Experiment gives IrTe2 (C2/m) a band gap of 0 eV (a metal, no gap). Calculations on triclinic IrTe2 (P-1) (no spin) with r2SCAN+rVV10 yield a calculated band-gap energy of 0.00 eV.